defect chalcopyrite CdIn<sub>2</sub>Te<sub>4</sub> by revPBE -> cell volume per atom 39.1 A^3/atom [experiment: volume 34.10 Å³/atom (diffraction)]
half-Heusler TiNiSn by LDA -> cell volume per atom 16.4 A^3/atom [experiment: volume 17.44 Å³/atom (diffraction)]
B2 TiCo by r²SCAN+D4 -> cell volume per atom 13.2 A^3/atom
alpha-Cs3Sb2Cl9 in P321 by PBE0 -> cell volume per atom 35.5 A^3/atom [experiment: volume 33.68 Å³/atom (diffraction)]
FeSi-type OsSi by PBEsol -> cell volume per atom 13.3 A^3/atom [experiment: volume 13.22 Å³/atom (diffraction)]
OsSe2 in Pa-3 by BEEF-vdW -> cell volume per atom 18.4 A^3/atom [experiment: volume 17.52 Å³/atom (diffraction)]
Ir3Ge7-type Mo<sub>3</sub>Sb<sub>7</sub> by r²SCANh -> cell volume per atom 22.0 A^3/atom
PtSe<sub>2</sub> in #164 by vdW-DF3-opt2 -> cell volume per atom 20.4 A^3/atom [experiment: volume 20.18 Å³/atom (diffraction)]
BaB<sub>6</sub> in #221 by PBE -> cell volume per atom 11.1 A^3/atom [experiment: volume 11.11 Å³/atom (diffraction)]
Bi<sub>3</sub>(TeO<sub>6</sub>)(BO<sub>3</sub>) in #173 by HSEsol -> cell volume per atom 13.7 A^3/atom [experiment: volume 13.97 Å³/atom (293 K, diffraction)]
HfMo<sub>2</sub> in #227 by BEEF-vdW -> cell volume per atom 18.1 A^3/atom [experiment: volume 18.13 Å³/atom (diffraction)]
MoPt2-type VPt<sub>2</sub> by LDA -> cell volume per atom 13.9 A^3/atom [experiment: volume 14.39 Å³/atom (diffraction)]
BaTm<sub>2</sub>CuO<sub>5</sub> in #62 by r²SCAN+U -> cell volume per atom 13.2 A^3/atom [experiment: volume 13.28 Å³/atom (diffraction)]
TeI<sub>4</sub> in #141 by vdW-DF-cx -> cell volume per atom 40.7 A^3/atom
FeB-type YNi in Pnma by r²SCAN+rVV10 -> cell volume per atom 19.8 A^3/atom [experiment: volume 20.34 Å³/atom (diffraction)]
rutile GeO2 in P42/mnm by PBE -> cell volume per atom 9.8 A^3/atom [experiment: volume 9.23 Å³/atom (diffraction)]